DFT results

Al5AsSb4 [#82]; SevenNet-0+D3(BJ) (machine-learned potential); lowest zone-center optical phonon frequency (negative if imaginary) 73.45 cm-1
C5H4N2O3S2 [#2], at 2 GPa; HISS; theoretical direct gap Eg,dir 3.612 eV; orientationally averaged effective hole mass (harmonic average) 1.562 m₀
HgZnSe2 [Ima2]; PET-OMat-S (machine-learned potential); energy per atom referenced to the R3m atomic arrangement -6.532 meV per atom
LiHfCoGe [#216]; DD-r2SCANH; theoretical direct gap Eg,dir 2.384 eV
Pt3HgIn2 [#123], +1.5% biaxial strain in the (001) plane; r2SCAN; out-of-plane strain normal to (001) -2.575 %
Ba2LaRuO6 [P-1]; r2SCAN; net magnetization 0.30 μB per atom
CaPd6Bi [#65]; r2SCAN; N(E) within ~0.4 eV of EF 0.429 states/eV per atom
C18H8N4O2 [#12], +1% uniaxial strain along [100]; r2SCAN+D3(BJ); energy difference ΔE with respect to the unstrained lattice 0.028 meV per atom; longitudinal stress in uniaxial tension (+) or compression (−) 0.113 GPa
Ba3CaRu2O9 [#164]; PBEsol; V/N 13.5 Å³ per atom; vs experiment: Ba3CaRu2O9 (P63/mmc): volume 14.64 Å³/atom (diffraction)
FeSnPb [#46], spins alternating (110) planes; HISS (remark: doubtful: this method may have relaxed the cell to another structure than the given one); net magnetization 0.00 μB per atom
NaPuCO5 [#194]; HSE06; net magnetization 0.38 μB per atom
C49 ZrSi2; LDA; V/N 16.0 Å³ per atom; vs experiment: volume 16.71 Å³/atom (diffraction)
BeCu2SiS4 [Ama2]; LDA; CBM effective mass 0.47 m₀
PdNi6Si4 [#156]; r2SCAN; V/N 12.0 Å³ per atom
CuC2N3 [#63]; HSE06+D3(BJ) (remark: doubtful); orientationally averaged effective hole mass (harmonic average) 1.055 m₀
PdNiGe2 [P21/m], at 6 GPa; r2SCAN; unit cell dimension a 5.487 Å; b-axis length 3.469 Å; c lattice constant 5.966 Å; calculated density 9.077 g/cm³; average distance from each atom to its closest neighbor 2.370 Å
LiSc4Ir2 [#166]; PBEsol; V/N 18.6 Å³ per atom
gray As [#166], -1.2% biaxial strain in the (0001) plane; r2SCAN+D3(BJ); energy difference ΔE with respect to the unstrained lattice 2.707 meV per atom; average of the two in-plane principal stresses (tension taken as positive) -1.470 GPa
Y3Cu4Al2 [#12]; LDA; enthalpy of formation -0.36 eV/atom
Ag2CoSiTe4 [I-42m], +0.8% biaxial strain in the (001) plane; r2SCAN; theoretical bandgap 0.00 eV
PuGa [#166]; r2SCAN+SOC (remark: not the ground state; doubtful: it includes the strain energy of another functional's geometry); total energy with respect to the I4/mmm structure 323.8 meV per atom
LaCoZn [#189]; r2SCAN; N(E) within ~0.2 eV of EF 0.663 states/eV per atom
SrAuP [#194]; vdW-DF3-opt2; incompressibility 69 GPa
Mn4Co5 [#139]; optB88-vdW; net magnetization 2.26 μB per atom
Ge3STe2 [#8]; PBEsol; enthalpy of formation -0.14 eV/atom
Cr3Co13 [#38]; PBEsol+DMFT; largest paramagnetic-state d-shell local moment at long times 0.644 μ_B; max. d-shell μ_inst 2.089 μ_B; mass enhancement m*/m 1.724
YCo2P2 [I4/mmm]; PBEsol; enthalpy of formation -1.14 eV/atom
Mg2CdZn2Se5 [#119]; TASK; orientationally averaged effective hole mass (harmonic average) 0.586 m₀
CAuClSe [#63]; r2SCAN0; theoretical bandgap 3.85 eV
WTi2S2Te4 [#156], on the lattice of WMo2S2Te4; vdW-DF-cx; N(E) within ~0.2 eV of EF 0.748 states/eV per atom
Y2ScAlO6 [#148]; SevenNet-l3i5 (machine-learned potential); lowest zone-center optical phonon frequency (negative if imaginary) 105.1 cm-1
TaRh [#221]; MGGAC; power reflection coefficient at 589 nm 39.37 %; optical constant n at 589 nm 1.551; extinction coefficient k at 589 nm 1.930; optical constant n at 193 nm 1.381; extinction coefficient k at 193 nm 3.046